Computed values

K2NaRhF6 (No. 225)
functional: LDA
hole effective mass (harmonic mean over directions): 5.850 m0

rock-salt BaS (Fm-3m), +2% biaxial strain in the (001) plane
functional: GLLB-SC
hole effective mass (harmonic mean over directions): 0.660 m0

TiRuAl2 (No. 216)
functional: LDA
hole effective mass (harmonic mean over directions): 0.603 m0

cubic SrCl2
functional: rSCAN
hole effective mass (harmonic mean over directions): 1.077 m0

K4H3I (No. 221)
functional: AM05
hole effective mass (harmonic mean over directions): 4.308 m0
shear modulus (VRH average): 7.47 GPa
E_Hill: 18.43 GPa
Γ-point frequency of the computational cell's topmost phonon branch: 415.1 cm⁻¹
polycrystalline Poisson's ratio ν (Hill average): 0.233
longitudinal sound speed in the polycrystalline material: 3.463 km s⁻¹

B3N2P (No. 119)
functional: GGA-PBEsol
remark: doubtful
hole effective mass (harmonic mean over directions): 0.273 m0

LiF (Fm-3m), +0.5% biaxial strain in the (111) plane
functional: GGA-PBE
remark: doubtful
hole effective mass (harmonic mean over directions): 2.422 m0

MgSiO3 ilmenite, at 3 GPa
functional: GGA-PBE
remark: doubtful
hole effective mass (harmonic mean over directions): 2.536 m0

LiMgAs (No. 216), at 5 GPa
functional: MS2
hole effective mass (harmonic mean over directions): 0.346 m0

defect chalcopyrite CdGa2S4 (No. 82)
functional: BLYP+D3(BJ)
hole effective mass (harmonic mean over directions): 0.503 m0
observed: hole mass = 0.59 m_e (single crystal, 10 K, analysis of measured exciton spectra)

SrMg2N2 (No. 164), +1.6% biaxial strain in the (0001) plane
functional: GGA-PBE
hole effective mass (harmonic mean over directions): 0.360 m0
direction-averaged in-plane stress σip (positive for tension): 2.970 GPa

Na2O (Fm-3m)
functional: PBEsol+SOC
remark: doubtful
hole effective mass (harmonic mean over directions): 1.389 m0